Task: estimate the DFT-PBEsol result for the (010) facet of Ti5VC6 (space group C2/m, No. 12) (9.0 Å film).
Answer: mean distance to the nearest neighbour 2.042 Å, distance between the film's outermost nuclei 7.428 Å and shortest distance between two atoms 1.995 Å

Task: estimate the DFT-PBE result for the (100) surface of beta-Ga2O3 (space group C2/m) (18.2 Å film).
Answer: mean distance to the nearest neighbour 1.888 Å, distance between the film's outermost nuclei 16.27 Å and shortest distance between two atoms 1.849 Å

Measurements on AlAs (F-43m) find a bulk modulus of 74 GPa (X-ray diffraction in a diamond anvil cell).
Q: What does GFN1-xTB (tight binding) give for zinc-blende AlAs (space group F-43m, No. 216)?
A: The bulk modulus is 68 GPa.

Q: What does MACE-MPA-0 (machine-learned potential) give for TiTaC2 (space group R-3m, No. 166)?
A: The formation energy is -0.82 eV/atom.

Task: estimate the DFT (LDA) result for the (11-20) facet of HfWCN (space group P3m1, No. 156) (4.5 Å film) (remark: doubtful: it includes the strain energy of another functional's geometry).
Answer: surface energy 3.45 J/m2

Q: What does PET-OMat-S (machine-learned potential) give for a Se-on-P substitution in Na4HgP2 (space group R-3m, No. 166) (1 in 8)?
A: The substitution energy is -1.05 eV.

Task: estimate the HSE06@PBE result for Si4Ge3Sn (space group P1, No. 1).
Answer: theoretical widest gap near the Fermi level 0.812 eV and theoretical gap between filled and empty levels 0.812 eV

Q: What does DFT (LDA) give for Br substituting for Te (site 1 of 3) in WMoSeTe3 (space group P3m1) (1 in 12)?
A: The theoretical gap between filled and empty levels is 0.000 eV and the theoretical widest gap near the Fermi level is 0.226 eV.